First-principles data

At the r²SCAN+D3(BJ)-ATM level, cubic barium oxide (BaO) (F$\bar{4}$3m, #216) shows a direction-averaged optical dielectric constant of 3.555, an isotropically averaged refractive index n(λ → ∞) of 1.885 and an extraordinary minus ordinary refractive index of 0.000. In the lab, BaO (Fm-3m) shows an electronic permittivity of 3.83 and a refractive index of 1.98 (at 589 nm, made by fusion).

At the GAM level, AgInTe2 (I-42m) (+1% biaxial strain in the (110) plane) (remark: doubtful) shows a direction-averaged optical dielectric constant of 7.419 and an isotropically averaged refractive index n(λ → ∞) of 2.724. Measurements on unstrained AgInTe2 (I-42d) find an electronic permittivity of 11.9 (298 K). Measurements on unstrained AgInTe2 (chalcopyrite, I-42d) find a refractive index of 3.4.

At the r²SCAN+D3(BJ) level, tetragonal tin dioxide (SnO$_{2}$) (P4$_{2}$/nmc, #137) shows a direction-averaged optical dielectric constant of 4.711 and an isotropically averaged refractive index n(λ → ∞) of 2.171. In experiments on SnO2 (rutile, P42/mnm), the electronic permittivity is 3.92 (low temperature) and the refractive index is 2 (approximate).

At the AM05 level, triclinic NaICl (P1, #1) shows a direction-averaged optical dielectric constant of 3.720 and an isotropically averaged refractive index n(λ → ∞) of 1.929.

At the AK13 level, CdAlBiS (R3m) (remark: doubtful) shows a direction-averaged optical dielectric constant of 8.195 and an isotropically averaged refractive index n(λ → ∞) of 2.863.

At the PBEsol level, triclinic ordered In$_{0.5}$Ga$_{0.5}$Se (P$\bar{1}$, #2) (remark: doubtful) shows a direction-averaged optical dielectric constant of 13.46 and an isotropically averaged refractive index n(λ → ∞) of 3.669.

At the PBEsol level, orthorhombic RbNa$_{2}$F$_{3}$ (Immm, #71) shows a direction-averaged optical dielectric constant of 1.995 and an isotropically averaged refractive index n(λ → ∞) of 1.413.

According to r2SCAN, rhombohedral PdPbF$_{6}$ (R$\bar{3}$m, #166) has a direction-averaged optical dielectric constant of 3.622 and an isotropically averaged refractive index n(λ → ∞) of 1.903.

According to PBEsol, rhombohedral GaAl$_{5}$N$_{5}$Sb (R3, #146) (remark: doubtful) has a direction-averaged optical dielectric constant of 7.489 and an isotropically averaged refractive index n(λ → ∞) of 2.737.

At the r2SCAN level, rhombohedral Ba$_{6}$MgZnO$_{8}$ (R32, #155) shows a direction-averaged optical dielectric constant of 3.912, an isotropically averaged refractive index n(λ → ∞) of 1.978 and an extraordinary minus ordinary refractive index of 0.010.

At the PBEsol level, triclinic CsAlC$_{2}$S$_{3}$O$_{3}$ (P1, #1) shows a direction-averaged optical dielectric constant of 4.119 and an isotropically averaged refractive index n(λ → ∞) of 2.030.

At the r²SCAN+D4 level, hexagonal AuLaO$_{2}$ (P6$_{3}$/mmc, #194) (remark: doubtful) shows a direction-averaged optical dielectric constant of 7.140 and an isotropically averaged refractive index n(λ → ∞) of 2.672.

At the r2SCAN level, trigonal CaTlSbCl$_{6}$ (P312, #149) shows a direction-averaged optical dielectric constant of 3.316, an isotropically averaged refractive index n(λ → ∞) of 1.821 and an extraordinary minus ordinary refractive index of -0.047.

At the PBEsol level, LiNbO3-type ZnGeO3 (R3c) shows a direction-averaged optical dielectric constant of 4.849, an isotropically averaged refractive index n(λ → ∞) of 2.202 and an extraordinary minus ordinary refractive index of -0.021.

At the PBEsol level, monoclinic RbICl (Cm, #8) shows a direction-averaged optical dielectric constant of 3.247 and an isotropically averaged refractive index n(λ → ∞) of 1.802.

At the AM05 level, RbTlSe (R3m) shows a direction-averaged optical dielectric constant of 5.817 and an isotropically averaged refractive index n(λ → ∞) of 2.412.

At the HLE16 level, Al4GaN5 (Immm) (-2.4% biaxial strain in the (001) plane) shows a direction-averaged optical dielectric constant of 5.121 and an isotropically averaged refractive index n(λ → ∞) of 2.263.

At the PBEsol level, tetragonal NaCa$_{2}$AsO (P4/mmm, #123) (remark: doubtful) shows a direction-averaged optical dielectric constant of 8.395 and an isotropically averaged refractive index n(λ → ∞) of 2.897.

According to r²SCAN+D3(BJ)-ATM, orthorhombic Al$_{2}$TaNbO$_{8}$ (Immm, #71) has a direction-averaged optical dielectric constant of 4.517 and an isotropically averaged refractive index n(λ → ∞) of 2.125.

According to PBEsol, orthorhombic K$_{2}$Na$_{2}$HfTe$_{4}$ (C222, #21) has a direction-averaged optical dielectric constant of 4.231 and an isotropically averaged refractive index n(λ → ∞) of 2.057.

At the LDA level, hexagonal SrHOBr (P6$_{3}$mc, #186) (at the lattice parameters of SrHOCl) shows a direction-averaged optical dielectric constant of 3.222, an isotropically averaged refractive index n(λ → ∞) of 1.795 and an extraordinary minus ordinary refractive index of -0.015.

At the PBEsol level, tetragonal selenium dioxide (SeO$_{2}$) (P4$_{1}$2$_{1}$2, #92) shows a direction-averaged optical dielectric constant of 5.196, an isotropically averaged refractive index n(λ → ∞) of 2.280 and an extraordinary minus ordinary refractive index of 0.116. Measurements on SeO2 (P42/mbc) find a refractive index of 1.76 (at 589 nm) and a size of the birefringence of 0.03 (at 589 nm).

At the r2SCAN level, SrAg2Se2 (P-3m1) (remark: doubtful) shows a direction-averaged optical dielectric constant of 7.018 and an isotropically averaged refractive index n(λ → ∞) of 2.649.

At the PBEsol level, cubic tin disulfide (SnS$_{2}$) (Fd$\bar{3}$m, #227) (shear strain of +5.4% between the [001] and [110] directions) (remark: doubtful) shows a direction-averaged optical dielectric constant of 7.382 and an isotropically averaged refractive index n(λ → ∞) of 2.717. Experimentally, unstrained SnS2 (CdI2 type, P-3m1) has a refractive index of 2.72 (single crystal, at 2100 nm, in the basal plane, 300 K, reflectivity). Experimentally, unstrained SnS2 (P-3m1) has an electronic permittivity of 5.7 (along c, infrared reflectivity).